Task: estimate the SevenNet-0 (machine-learned potential) result for AlB2-type TiB2 (P6/mmm).
Answer: volume 8.6 Å^3/atom
As measured, TiB2 (P6/mmm) has a volume of 8.59 Å³/atom (diffraction).

Q: What does PBE give for Ti3AlN (Pm-3m) (-1.5% uniaxial strain along [110])?
A: The volume is 14.0 Å^3/atom.

Q: What does GFN1-xTB (tight binding) give for Ti2VC3 (No. 71) (under biaxial strain of -0.5% in the (100) plane)?
A: The volume is 9.2 Å^3/atom.

Q: What does EAM (force field) give for Fe4Pt3Pd (No. 65)?
A: The volume is 12.9 Å^3/atom.

Q: What does PBE give for Sr2TiSnO6 (Fm-3m) (+0.5% biaxial strain in the (110) plane)?
A: The volume is 13.1 Å^3/atom.

Q: What does r²SCAN give for alpha-Sn (Fd-3m) (at 6 GPa)?
A: The volume is 31.8 Å^3/atom.
Experimentally, Sn (Fd-3m) at ambient pressure has a volume of 34.19 Å³/atom (diffraction).

Task: estimate the MACE-MPA-0 (machine-learned potential) result for Zr2Nb2MoC5 (R-3m) (+1.5% biaxial strain in the (11-20) plane).
Answer: volume 12.2 Å^3/atom

Q: What does LDA give for AgBiGe2P4 (I-4)?
A: The volume is 22.4 Å^3/atom.

Task: estimate the r²SCAN result for HfRhGe (No. 189) (uniaxial strain ε = +1% along [0001]).
Answer: volume 16.3 Å^3/atom

Q: What does PBEsol give for W2MoO9 (Cmmm)?
A: The volume is 15.0 Å^3/atom.

Q: What does SevenNet-l3i5 (machine-learned potential) give for c-Si?
A: The volume is 20.4 Å^3/atom.
In the lab, it shows a volume of 20.02 Å³/atom (diffraction).

Q: What does optB88-vdW give for TaMoSe3Te (P3m1)?
A: The volume is 23.7 Å^3/atom.

Q: What does PBEsol give for PdFe (Pm-3m) (remark: not the ground state)?
A: The volume is 13.6 Å^3/atom.

Q: What does PET-OMAD-S+D3(BJ) (machine-learned potential) give for HfSSe (No. 156) (under biaxial strain of -1% in the (0001) plane)?
A: The volume is 21.1 Å^3/atom.

Q: What does PET-MAD-S 1.6 (machine-learned potential) give for Cs2TiGe3O9 (No. 176) (under biaxial strain of +1.5% in the (0001) plane)?
A: The volume is 16.1 Å^3/atom.
As measured, unstrained Cs2TiGe3O9 (P63/m) has a volume of 15.46 Å³/atom (diffraction).

Task: estimate the PBEsol result for zinc-blende AlP.
Answer: volume 20.5 Å^3/atom

Task: estimate the PET-OMAD-S (machine-learned potential) result for In5P3As2 (No. 119).
Answer: volume 26.5 Å^3/atom

Task: estimate the rigid-ion Morse (force field) result for MgZn2O3 (No. 186).
Answer: volume 11.8 Å^3/atom

Q: What does GFN1-xTB (tight binding) give for Ge11C3 (Cm)?
A: The volume is 18.9 Å^3/atom.

Task: estimate the PBE result for Ge3Si3N8 (No. 44) (uniaxial strain ε = -3% along [100]).
Answer: volume 9.1 Å^3/atom

Q: What does PET-OMat-S (machine-learned potential) give for Fe4STe3 (Pmm2) (+1% biaxial strain in the (100) plane)?
A: The volume is 22.2 Å^3/atom.

Task: estimate the PBE result for Mg2NF (No. 164).
Answer: volume 12.0 Å^3/atom
When Mg2NF (I41/amd) is measured, the volume is 11.00 Å³/atom (diffraction).

Q: What does PBEsol give for HfZrTi2N4 (No. 8) (uniaxial strain ε = +1.5% along [010])?
A: The volume is 10.6 Å^3/atom.

Q: What does PBE give for InGa2AlO6 (No. 8) (under biaxial strain of +1% in the (001) plane)?
A: The volume is 11.8 Å^3/atom.